Simulation summary

cubic Laves phase Ir$_2$Lu by rMS-RPBEl → average DOS within approximately ±0.2 eV of the Fermi level 0.675 states/eV per atom
hexagonal SnLiBa in P6$_3$/mmc by HSE06 (remark: without LO-TO splitting) → top zone-centre optical mode 280 cm-1
hexagonal GaAuZr in P6$_3$mc by r2SCAN → ΔH$_f$ -0.7 eV atom⁻¹
LiAgSc2Te4 in I-4 by PBEsol → Debye characteristic temperature from elastic data 115.2 K
orthorhombic WNbSiP in Imm2 by HSE06 → theoretical band gap E$_g$ 0.0 eV
orthorhombic ZnCdSSe in Pmm2, -1.2% isotropic strain within the (001) plane by optPBE-vdW → theoretical E$_g$^dir 0.798 eV; vs experiment: Cd0.5Zn0.5S0.5Se0.5 (wurtzite, P63mc): band gap 2.43 eV (film, 300 K, optical transmission)
Cs2GeF2Cl4 in I4/mmm by r2SCAN → ΔH$_f$ -2.1 eV atom⁻¹
Sc2AlGaN4 in C2/m, -1.2% biaxial strain in the (001) plane by r2SCAN → lowest zone-center optical phonon frequency (negative if imaginary) 160.6 cm-1, mean high-frequency relative permittivity 7.511, direction-averaged n(0) 2.741